Zn4SSeTe2 (010) surface in Cm, #8, 10.4 Å film / HSE06@PBE / calculated smallest direct gap 2.589 eV
SrNi2As2 in I4/mmm, (101) surface, 3.8 Å film / PBEsol (remark: doubtful: the gap is so narrow that the bands may be crossed or inverted) / calculated smallest direct gap 0.293 eV
Sb2Se2Te in R-3m, #166, 2D form, 2 layers / HSE03 / calculated smallest direct gap 0.667 eV
W2S3Se in Cm, sheet, 1 layer / rev-vdW-DF2 / calculated smallest direct gap 1.851 eV
orthorhombic thallous iodide / rev-vdW-DF2 / calculated smallest direct gap 1.993 eV; vs observed: band gap = 2.87 eV (single crystal, 2 K, polarised reflectance)
Al8Te2Se3S3 in Cm, #8, 2D form, 1 layer / HSE06@PBE / calculated smallest direct gap 2.124 eV
K4NaCl5 in I4/m, #87 / PBEsol / calculated smallest direct gap 5.047 eV
CdZn2Se3 (11-20) surface in P3m1, #156, 4.0 Å film / HSE06@PBE / calculated smallest direct gap 3.187 eV